DFT results

[PET-OMat-S (machine-learned potential)] AlB2-type TiB2: volume = 8.6 Å³ per atom; vs observed: volume = 8.59 Å³/atom (diffraction)
[LAK] SrBiO2F, free-standing 2D crystal: formation energy = -2.52 eV per atom
[PBE+D3(BJ)] SnNbSe2Te2 (P3m1): volume = 25.5 Å³ per atom
[SevenNet-0 (machine-learned potential)] CdGeO2 (Pnma) (remark: doubtful: it includes the strain energy of another functional's geometry): formation energy = -1.05 eV per atom
[EAM (force field)] intermetallic FeCoNi2 (R-3m): bulk modulus = 160 GPa
[GGA-PBEsol] cubic perovskite BaTiO3 (remark: doubtful): hole mass (harmonic mean over directions) = 1.126 m_e
[PET-OMAD-S+D3(BJ) (machine-learned potential)] GeSi7C8 (P3m1), -1% uniaxial strain along [0001]: energy relative to the unstrained cell = 1.666 meV/atom, uniaxial stress, positive in tension = -5.204 GPa
[GGA-PBE] Fe2Co2PtNi (Amm2), -1% biaxial strain in the (001) plane: lattice constant a = 2.858 Å, lattice constant b = 5.596 Å, lattice constant c = 18.19 Å, density = 11.04 g/cm³, mean distance to the nearest neighbour = 2.454 Å, shortest distance from Pt to its first shell of neighbours = 2.657 Å
[GGA-PBEsol] MgCd2HgS4 (P1), P1 order with 56% unlike pairs: volume = 24.4 Å³ per atom
[TPSS] cubic BaSnO3 (Pm-3m), started as Pm-3m (remark: doubtful: it includes the strain energy of another functional's geometry): formation energy = -2.27 eV per atom
[LDA] GaBCO, free-standing 2D crystal (remark: without LO-TO splitting): highest zone-center phonon = 1019 cm⁻¹
[r2SCAN+rVV10] magnesium gallium arsenide (MgGa2As2) (Cmmm): calculated band gap = 0.00 eV
[GGA-PBEsol] umangite (Cu3Se2), +2.25% biaxial strain in the (001) plane, other dimensions held: density of states within about 0.2 eV of the Fermi level = 0.846 states/eV per atom, mean in-plane stress, positive in tension = 3.525 GPa
[GGA-PBE] Hf2S3Se (P3m1), +1.5% biaxial strain in the (0001) plane: electron effective mass = 0.64 electron masses
[r²SCAN] Sr2HfPbO6 (Fm-3m) (remark: doubtful): hole mass (harmonic mean over directions) = 1.278 m_e
[GGA-PBE] In2AsSb (P-4m2), at 3 GPa: change in volume = -5.989 %
[r²SCAN] vacancy-ordered double perovskite Rb2SnCl6 (Fm-3m): bulk modulus = 15 GPa
[HSE06@PBE] Na2ZnGeO4 (C2221): calculated band gap = 4.49 eV
[r2SCAN+D3(BJ)-ATM] SnSi3O8 (Immm): electron effective mass = 0.37 electron masses
[PBE+D3] barium mercury zinc oxide (Ba2HgZnO4) (P4/mmm), +2% biaxial strain in the (001) plane, other dimensions held (remark: doubtful: the gap is so narrow that the bands may be crossed or inverted): calculated smallest direct gap = 1.495 eV
[vdW-DF] AgLiTa2O6 (Cmmm), at 2 GPa: electron effective mass = 0.43 electron masses
[GGA-PBEsol] intermetallic Ag2NiSn (Pmmn): density of states within about 0.2 eV of the Fermi level = 0.423 states/eV per atom
[GGA-PBEsol] intermetallic Mn2IrCo (C2/m), at 7.5 GPa (remark: not the ground state; doubtful): mean distance to the nearest neighbour = 2.428 Å
[PBE+D3(BJ)] CaNTe3 (R-3): formation energy = -0.13 eV per atom